{"compound": "H3PS4", "space_group": "Cm", "method": "PBEsol+D3(BJ)", "theoretical minimum direct band gap [eV]": 2.848}
{"compound": "Y2TaNbPb2", "space_group": "P-4m2", "method": "MS1", "average volume per atom [A^3/atom]": 24.3}
{"compound": "Y3PBi2", "space_group": "P-3m1", "method": "SevenNet-0 (machine-learned potential)", "lowest ω_opt(Γ) (< 0 if imaginary) [1/cm]": 65.50}
{"compound": "Cr2RhPt", "space_group": "Cmmm", "system": "with the lattice vectors of V2RhPt", "method": "PBEsol", "bulk modulus B [GPa]": 212}
{"compound": "Cs2ScI5", "space_group": "P4/mmm", "system": "uniaxial strain ∥ [001]: -0.75%", "method": "r2SCAN", "average volume per atom [A^3/atom]": 50.6}
{"compound": "KNa2Au3AsP", "space_group": "Cm", "system": "R3m ordering", "method": "r²SCAN0", "theoretical band gap [eV]": 1.29}
{"compound": "Ni2SnSb", "space_group": "Amm2", "method": "PET-OMat-S (machine-learned potential)", "bulk modulus B [GPa]": 107}
{"compound": "PtRhNiAl3", "space_group": "P4mm", "system": "uniaxial strain ∥ [110]: +2.4%", "method": "r²SCAN+rVV10", "DOS near EF (about ±0.2 eV) [states/eV per atom]": 0.424, "elastic strain energy [meV/atom]": 3.865, "tension-positive uniaxial stress [GPa]": 3.564}
{"compound": "InBN2", "space_group": "R3m", "method": "PBEsol", "lowest ω_opt(Γ) (< 0 if imaginary) [1/cm]": 159.3}
{"compound": "LaAgGe2Al", "space_group": "I-4m2", "method": "PET-OMat-S (machine-learned potential)", "remark": "without LO-TO splitting", "ω_max(Γ) [1/cm]": 238}
{"compound": "BaPtZnGa2", "space_group": "I-4m2", "method": "HSE06", "DOS near EF (about ±0.2 eV) [states/eV per atom]": 0.419}
{"compound": "ordered BaZn3.5Cd0.5", "space_group": "P-4m2", "method": "optPBE-vdW", "average volume per atom [A^3/atom]": 23.9}
{"compound": "Au2ClF3", "space_group": "P-1", "method": "rVV10", "bulk modulus B [GPa]": 29}
{"compound": "CrMnPt6", "space_group": "P4/mmm", "system": "-1% biaxial strain in the (110) plane", "method": "r2SCAN", "lattice parameter a [angstrom]": 3.910, "unit-cell edge length c [angstrom]": 7.722, "mass per unit volume [g/cc]": 17.97, "average nearest-neighbor distance ⟨dNN⟩ [angstrom]": 2.737, "shortest Pt nearest-neighbour distance [angstrom]": 2.737, "longest Pt–X distance (X = first-shell neighbor) [angstrom]": 2.793}
{"compound": "Mg3Zn4S5Se2", "space_group": "R3m", "method": "MACE-MPA-0 (machine-learned potential)", "E_form [eV/atom]": -0.99}
{"compound": "BaNiO3-type barium titanium selenide", "method": "vdW-DF-cx", "remark": "doubtful", "DOS near EF (about ±0.2 eV) [states/eV per atom]": 0.362}
{"compound": "V2RhPd", "space_group": "P4/mmm", "method": "r2SCAN", "average volume per atom [A^3/atom]": 13.6}
{"compound": "C6H8B2O4", "space_group": "P-1", "method": "mTASK", "me* [m_0]": 2.03}
{"compound": "Cr2Co3Ir3", "space_group": "Fmmm", "system": "uniaxial strain ∥ [100]: +1.5%", "method": "PBEsol", "remark": "doubtful", "longest Cr–X distance (X = first-shell neighbor) [angstrom]": 2.581, "mean ε_trans [%]": -0.370}
{"compound": "ZrVS3Se", "space_group": "Pm", "system": "+0.75% uniaxial strain along [010]", "method": "rVV10", "lattice parameter a [angstrom]": 5.861, "unit-cell parameter b [angstrom]": 3.554, "unit-cell edge length c [angstrom]": 6.133, "mass per unit volume [g/cc]": 4.125, "average nearest-neighbor distance ⟨dNN⟩ [angstrom]": 2.471, "shortest V nearest-neighbour distance [angstrom]": 2.426}
{"compound": "GeO2 (germanium dioxide)", "space_group": "Pnma", "method": "HSE06", "theoretical minimum direct band gap [eV]": 4.488, "experiment": "GeO2 (rutile, P42/mnm): band gap 4.68 eV (10 K, optical absorption)"}
{"compound": "Cs3Bi (cesium bismuthide)", "space_group": "P6_3/mmc", "method": "r2SCAN", "E_form [eV/atom]": -0.49}
{"compound": "Au3PSe4", "space_group": "I-42m", "method": "PBEsol", "lowest ω_opt(Γ) (< 0 if imaginary) [1/cm]": -25.20}
{"compound": "NiTi", "space_group": "P-3", "method": "r2SCAN", "lattice parameter a [angstrom]": 7.212, "unit-cell edge length c [angstrom]": 5.329, "mass per unit volume [g/cc]": 6.634, "average nearest-neighbor distance ⟨dNN⟩ [angstrom]": 2.464, "shortest Ti nearest-neighbour distance [angstrom]": 2.387, "longest Ti–X distance (X = first-shell neighbor) [angstrom]": 3.209, "experiment": "a = 7.341, c = 5.27 Å (diffraction); NiTi (austenite, Pm-3m): density 6.45 g/cm³ (typical value for wire)"}
{"compound": "PbZn2O3", "space_group": "Immm", "system": "at 10 GPa", "method": "r²SCAN+D3(BJ)", "me* [m_0]": 0.93}
{"compound": "Ba5Zn6", "space_group": "P-6m2", "method": "r2SCAN", "E_form [eV/atom]": -0.17}
{"compound": "SnPbGe2", "space_group": "Pmc2_1", "method": "AM05", "DOS near EF (about ±0.4 eV) [states/eV per atom]": 0.141}
{"compound": "RbFeCl3", "space_group": "Pm-3m", "system": "+0.75% uniaxial strain along [001]", "method": "PBEsol", "maximum local spin moment [μ_B]": 3.223, "elastic strain energy [meV/atom]": 0.082, "tension-positive uniaxial stress [GPa]": 0.373, "experiment": "unstrained RbFeCl3 (P63/mmc): ordered moment 2 μB (for Fe, 1.6 K, neutron powder diffraction)"}
{"compound": "AgAuCdSiSe4", "space_group": "I-4", "method": "optB88-vdW", "lowest ω_opt(Γ) (< 0 if imaginary) [1/cm]": -30.25}
{"compound": "Ir3CuAl4", "space_group": "Pmmm", "method": "PET-OMat-S (machine-learned potential)", "lowest ω_opt(Γ) (< 0 if imaginary) [1/cm]": 23.30}
{"compound": "Mo2WPd3AlGe2", "space_group": "Pm", "method": "SevenNet-0 (machine-learned potential)", "GH [GPa]": 40.34, "Young's modulus E in the Hill approximation [GPa]": 111.6, "ν (Hill average)": 0.383, "longitudinal acoustic velocity (polycrystalline average) [km/s]": 4.541, "aggregate shear-wave velocity VS [km/s]": 1.977, "Debye temperature (elastic) [K]": 266.6}
{"compound": "InSe (indium monoselenide)", "space_group": "P6_3mc", "method": "GW (G0W0@r²SCAN)", "theoretical band gap [eV]": 1.33, "experiment": "InSe (phase not stated): band gap 1.3 eV (300 K)"}